In8N5P3 [P3m1, No. 156], -1.5% biaxial strain parallel to (0001) | PBE | cell volume per atom 19.1 A^3/atom
Pb3MgNb2O9 [P-3m1, No. 164] | PBE | cell volume per atom 13.5 A^3/atom
CePd2Ga2 [P4/nmm, No. 129], +1.5% biaxial strain parallel to (110) | PET-OMat-S (machine-learned potential) | cell volume per atom 19.5 A^3/atom
YCu3Se3 [R-3, No. 148] | PBEsol | cell volume per atom 19.0 A^3/atom
ordered InSe0.5S0.5 [Pm, No. 6], +1.2% biaxial strain parallel to (001) | PBE+D3(BJ) | cell volume per atom 28.2 A^3/atom
In4Ga4N3As5 [P3m1, No. 156] | MACE-MPA-0 (machine-learned potential) | cell volume per atom 21.8 A^3/atom
ordered NbWAs1.5P2.5 [Cm, No. 8], uniaxial strain ε = -1% along [010] | PBEsol | cell volume per atom 15.8 A^3/atom
Au [Im-3m] | revPBE | cell volume per atom 18.7 A^3/atom [expt.: Au (Fm-3m): volume = 16.88 Å³/atom (293 K, diffraction)]
ordered ZnS0.4Se0.4Te0.2 [I-4m2, No. 119] | PET-OMat-S (machine-learned potential) | cell volume per atom 23.3 A^3/atom
Fe3Co2Cu7 [P-4m2, No. 115], at a pressure of 16 GPa | PBEsol | cell volume per atom 10.5 A^3/atom
GaAlNAs [Pmm2] | PET-OMat-S (machine-learned potential) | cell volume per atom 16.6 A^3/atom
HfZrTaN3 [P2_1/m, No. 11] | revPBE | cell volume per atom 11.7 A^3/atom
Cr2CO [R-3m] | PET-OMat-S (machine-learned potential) (remark: not the ground state) | cell volume per atom 10.2 A^3/atom
1T-GeS2 | LDA | cell volume per atom 18.6 A^3/atom [expt.: GeS2 (I-42d): volume = 22.88 Å³/atom (diffraction)]
ordered In0.5Al0.5P0.5As0.5 [Pmm2, No. 25] | GFN1-xTB (tight binding) | cell volume per atom 24.3 A^3/atom
ordered Na0.5Li0.5O4Cl [Amm2, No. 38] | PET-OMat-S (machine-learned potential) | cell volume per atom 13.7 A^3/atom
LiBaGaF6 [P312, No. 149] | PBE | cell volume per atom 15.3 A^3/atom
MgSn2O3 [P2_1/m, No. 11], uniaxial strain ε = +1.2% along [010] | PBE+D3(BJ) | cell volume per atom 17.1 A^3/atom
ordered WSe1.5S0.5 [Cm, No. 8], -3% biaxial strain parallel to (100) | optB88-vdW | cell volume per atom 19.8 A^3/atom
sidorenkite (Na3MnCPO7), uniaxial strain ε = +1.6% along [010] | PBEsol | cell volume per atom 12.1 A^3/atom [expt.: unstrained Na3MnCPO7 (P21/m): volume = 12.01 Å³/atom (300 K, diffraction)]
Cu2O [Pn-3m, No. 224] | PBEsol | cell volume per atom 12.5 A^3/atom [expt.: volume = 12.97 Å³/atom (diffraction)]
TiGeSi [F222, No. 22], uniaxial strain ε = +3% along [001] | PBE | cell volume per atom 15.5 A^3/atom
GaAl2B2As5 [Imm2, No. 44], uniaxial strain ε = -1% along [100] | MACE-MPA-0+D3(BJ) (machine-learned potential) | cell volume per atom 18.6 A^3/atom
rhodochrosite (MnCO3) | r2SCAN | cell volume per atom 10.2 A^3/atom [expt.: volume = 10.29 Å³/atom (295 K, diffraction)]
rock-salt TiB [Fm-3m] | PBEsol | cell volume per atom 11.3 A^3/atom [expt.: TiB (Pnma): volume = 10.67 Å³/atom (diffraction)]
VGa3 [Pm-3n] | r²SCAN+rVV10 (remark: not the ground state; doubtful) | cell volume per atom 15.9 A^3/atom
Ti2NbVN4 [C2/m, No. 12], -0.8% biaxial strain parallel to (100) | PBEsol | cell volume per atom 9.3 A^3/atom
Li3Ca2Ni [P6_3/mmc, No. 194] | PBE | cell volume per atom 21.9 A^3/atom
Pb3TiZr2O9 [Cmmm, No. 65], at a pressure of 6 GPa | r2SCAN | cell volume per atom 13.3 A^3/atom
Pb [Fm-3m, No. 225] | PBEsol | cell volume per atom 29.9 A^3/atom [expt.: volume = 30.33 Å³/atom (diffraction)]
AgScSb2O7 [I-4m2, No. 119], at a pressure of 2.5 GPa | r²SCAN+D3(BJ)-ATM | cell volume per atom 13.6 A^3/atom
ordered Ga0.75Al0.25P0.875As0.125 [P3m1, No. 156], +0.75% biaxial strain parallel to (0001) | GFN1-xTB (tight binding) | cell volume per atom 22.6 A^3/atom